Simulation summary

PBEsol run on InCoF4 [P-43m] finished: ρ_calc = 4.092 g cm⁻³, mean NN distance = 1.933 Å, lattice parameter a = 4.662 Å, average Co-site bond length (4 nearest neighbors) = 1.890 Å
PBE+D3(BJ) run on wurtzite CdTe [P6_3mc] (remark: without LO-TO splitting) finished: top zone-centre optical mode = 147 cm⁻¹ [measured: CdTe (F-43m): highest zone-centre phonon 141 cm⁻¹ (Raman scattering)]
PBE run on WNb6 [Fmmm], +1.2% [100] uniaxial strain finished: theoretical VBM–CBM gap = 0.00 eV
PBEsol run on InScN2 [P3m1] finished: reciprocal of the direction-averaged inverse hole effective mass = 0.517 m_e, polycrystalline shear modulus in the Voigt-Reuss-Hill approximation = 41.54 GPa, modulus of elasticity (Hill average) = 112.4 GPa, C11 = 225.4 GPa, C12 = 130.0 GPa
PET-OMAD-S+D3(BJ) (machine-learned potential) run on ScBi2SbSe6 [R3m] finished: E_form = -0.66 eV/atom
LDA run on BeZn3S4 [P3m1] finished: reciprocal of the direction-averaged inverse hole effective mass = 0.476 m_e
HSE06@PBE run on CdZnTe2 [Cm], biaxial ε∥ = +3%, (001) plane finished: theoretical smallest direct gap = 1.429 eV
PBEsol run on Nb4ZrC2N3 [P-6m2] finished: ρ_calc = 7.841 g cm⁻³, mean NN distance = 2.212 Å, lattice parameter a = 3.002 Å, c lattice constant = 14.35 Å, average Zr-site bond length (6 nearest neighbors) = 2.348 Å
r2SCAN run on Ge2Sb2Se5 [Cm], biaxial ε∥ = +0.8%, (010) plane finished: theoretical smallest direct gap = 0.325 eV
SevenNet-0 (machine-learned potential) run on Sr2InTaO6 [Fm-3m] finished: average volume per atom = 14.1 Å3/atom [measured: volume 13.84 Å³/atom (diffraction)]
MACE-MPA-0 (machine-learned potential) run on Rb4SnO4 [P-1], +3% [100] uniaxial strain finished: average volume per atom = 24.1 Å3/atom [measured: unstrained Rb4SnO4 (P-1): volume 22.45 Å³/atom (293 K, diffraction)]
PBEsol run on ZnBi [Pbca] finished: average volume per atom = 26.3 Å3/atom [measured: ZnBi (P63mc): volume 33.44 Å³/atom (diffraction)]
PBE0 run on Li3N [P6/mmm] finished: theoretical smallest direct gap = 2.949 eV
rigid-ion Morse (force field) run on ZrGe2SiO8 [Imm2] finished: average volume per atom = 10.0 Å3/atom
optB88-vdW run on ZrTi6PtSi8 [Pm], +0.75% [001] uniaxial strain finished: density of states within about 0.4 eV of the Fermi energy = 0.523 states/eV per atom
HSE06 run on t-ZrO2, at p = 8 GPa finished: theoretical VBM–CBM gap = 5.75 eV [measured: ZrO2 (tetragonal, P42/nmc) at ambient pressure: band gap 5.8 eV]
PBE+U run on Fe2BiAsO6 [R3], alternating spin-up and spin-down (10-11) planes (remark: doubtful: it includes the strain energy of another functional's geometry) finished: total energy with respect to the ferromagnetically initialised solution = -780.3 meV per Fe atom
HSE03 run on MgSnN2 [P3m1], -1% biaxial strain in the (0001) plane finished: theoretical VBM–CBM gap = 0.51 eV [measured: unstrained MgSnN2 (alloy, Fm-3m): band gap 2.3 eV]
PET-OMat-S (machine-learned potential) run on VTi2NiSi4 [Pm] (remark: without LO-TO splitting) finished: top zone-centre optical mode = 458 cm⁻¹
PBEsol run on Cd2SnSiO6 [Fm-3m] (remark: doubtful: the gap is so narrow that the bands may be crossed or inverted) finished: theoretical VBM–CBM gap = 0.03 eV
PBE run on cubic CsPbF3 [Pm-3m], -1% uniaxial strain along [111] finished: average volume per atom = 23.1 Å3/atom [measured: unstrained CsPbF3 (Pm-3m): volume 22.12 Å³/atom (diffraction)]
PBE0@PBE run on CuPt-ordered GaAlAs2 finished: theoretical smallest direct gap = 2.224 eV
r2SCAN run on AgTaS3 [R3c] finished: theoretical VBM–CBM gap = 0.83 eV
PBE run on BaAl2ZrO6 [R32] finished: average volume per atom = 11.2 Å3/atom
r2SCAN run on Na6SbBi [P-6m2] finished: average electron effective mass = 0.08 m_e
LDA run on Pb2BiSbS6 [C2/m] (remark: doubtful) finished: density of states within about 0.2 eV of the Fermi energy = 0.249 states/eV per atom
MACE-MPA-0 (machine-learned potential) run on Zn4Ga2O7 [P63/mmc] finished: bulk modulus K = 147 GPa
r2SCAN run on NaCuH2S2 [Pccm], (010)-plane biaxial strain: +1%, cell clamped out of plane finished: average electron effective mass = 0.40 m_e
PBE run on Mg6ZnO7 [R-3m], -1.6% [0001] uniaxial strain finished: lattice parameter a = 3.022 Å, c lattice constant = 50.80 Å, ρ_calc = 4.007 g cm⁻³, mean NN distance = 2.118 Å, shortest Mg–X distance (X in the first shell) = 2.104 Å, maximum first-shell Mg–neighbour separation r_max = 2.122 Å
rVV10 run on SnZnS2 [P-6m2] finished: reciprocal of the direction-averaged inverse hole effective mass = 1.315 m_e
MACE-MPA-0 (machine-learned potential) run on WVO4 [Cmmm] (remark: doubtful: it relaxed to a cell whose proportions differ from the given one's by over 8%) finished: lowest zone-centre optic mode frequency (negative when imaginary) = 134.5 cm⁻¹
SevenNet-l3i5+D3(BJ) (machine-learned potential) run on BiSbTe2 [P3m1], +1.2% biaxial strain in the (0001) plane finished: average volume per atom = 32.8 Å3/atom